Compound & Symmetry & Method & Result & experimental value \\
\hline
MnSn(BO3)2 & R-3 & r2SCAN+U & calculated lowest direct bandgap 3.13 eV & - \\
tin molybdenum oxide Sn2Mo3O8 & R3m & r2SCAN+rVV10 & calculated lowest direct bandgap 1.35 eV & - \\
lithium manganese chromium oxide LiMnCrO4 & Imma & DFT-PBE & calculated lowest direct bandgap 0.60 eV & - \\
Cu2ZnB2S5 & C222_1 & DFT-HSE06 & calculated lowest direct bandgap 3.17 eV & - \\
lead mercury fluoride PbHgF6 & P312 & DFT-HSE06 & calculated lowest direct bandgap 3.42 eV & - \\
thallium strontium bromide TlSrBr3 & Pnma & DFT-r2SCAN & calculated lowest direct bandgap 4.24 eV; calculated band gap including spin-orbit coupling 3.88 eV & - \\
Cs2AgCrCl6 & Fm-3m & r2SCAN+U+rVV10 & calculated lowest direct bandgap 1.98 eV & - \\
rubidium lithium oxide RbLiO & Pnma & DFT-HSE06 & calculated lowest direct bandgap 4.02 eV & - \\
β-manganese tetraborate & - & DFT-r2SCAN & calculated lowest direct bandgap 3.86 eV & - \\
K2CdSnS4 & I-42m & HSEsol & calculated lowest direct bandgap 3.30 eV; density 3.66 g/cm3; E_hull (compound itself excluded from the hull) -6 meV/atom & K2CdSnS4 (monoclinic): density = 3.209 g/cm³ (X-ray density) \\
manganese molybdenum chloride MnMoCl6 & P1 & r2SCAN+U & calculated lowest direct bandgap 0.84 eV & - \\
lithium strontium magnesium nitride LiSr2Mg2N3 & P3m1 & r2SCAN+rVV10 & calculated lowest direct bandgap 1.77 eV & - \\
CoAlO2(OH)2 & P2_1/m & DFT-HSE06 & calculated lowest direct bandgap 4.29 eV & - \\
zincblende cadmium telluride & - & DFT-HSE06 & calculated lowest direct bandgap 1.55 eV & band gap = 1.5 eV (bulk) \\
lithium hexahydroxoplatinate(IV) (Li2Pt(OH)6) & P-3 & DFT-HSE06 & calculated lowest direct bandgap 4.64 eV & - \\
cesium magnesium mercury fluoride Cs2MgHgF6 & Fm-3m & DFT-HSE06 & calculated lowest direct bandgap 5.15 eV & - \\
sodium silver fluoride NaAgF4 & C2/m & DFT-HSE06 & calculated lowest direct bandgap 3.48 eV & - \\
PtSbAs & P2_13 & DFT-HSE06 & calculated lowest direct bandgap 0.78 eV & - \\
RbSbS2 & P-1 & DFT-HSE06 & calculated lowest direct bandgap 2.72 eV & - \\
lithium vanadium oxide Li2VO2 & P-3m1 & DFT-HSE06 & calculated lowest direct bandgap 3.90 eV; density 3.71 g/cm3 & - \\
BaV3S6Cl2 & P321 & DFT-HSE06 & calculated lowest direct bandgap 0.73 eV & - \\
potassium iridium indium hydride K2IrInH6 & Fm-3m & r2SCANh & calculated lowest direct bandgap 1.63 eV; calculated band gap including spin-orbit coupling 1.60 eV; density 4.76 g/cm3; E_hull (compound itself excluded from the hull) 74 meV/atom & - \\
potassium hexafluorobismuthate (KBiF6) & Fm-3m & PBE0 & calculated lowest direct bandgap 6.65 eV; density 2.98 g/cm3 & - \\
TlInBr2 & Pmmn & DFT-HSE06 & calculated lowest direct bandgap 2.19 eV & - \\
silver bismuth copper selenide AgBi2CuSe4 & Imma & DFT-HSE06 & calculated lowest direct bandgap 1.47 eV & - \\
CdCl2-type CoCl2 & R-3m & DFT-HSE06 & calculated lowest direct bandgap 4.18 eV & optical gap = 3.35 eV (single crystal, charge-transfer absorption edge) \\
AgAlSiTe4 & I-4 & DFT-HSE06 & calculated lowest direct bandgap 2.41 eV & - \\
cesium calcium cadmium oxide Cs4CaCdO4 & P2_12_12 & DFT-HSE06 & calculated lowest direct bandgap 3.42 eV & - \\
BaLuNbO5 & Amm2 & DFT-HSE06 & calculated lowest direct bandgap 3.03 eV; density 6.89 g/cm3; E_hull (compound itself excluded from the hull) 164 meV/atom & - \\
defect chalcopyrite cadmium gallium telluride & I-4 & DFT-HSE06 & calculated lowest direct bandgap 1.95 eV & - \\
lithium barium lead fluoride Li2BaPbF6 & Fm-3m & DFT-HSE06 & calculated lowest direct bandgap 6.65 eV & - \\
manganese chromium chloride MnCrCl4 & Fdd2 & r2SCAN+U & calculated lowest direct bandgap 1.57 eV & - \\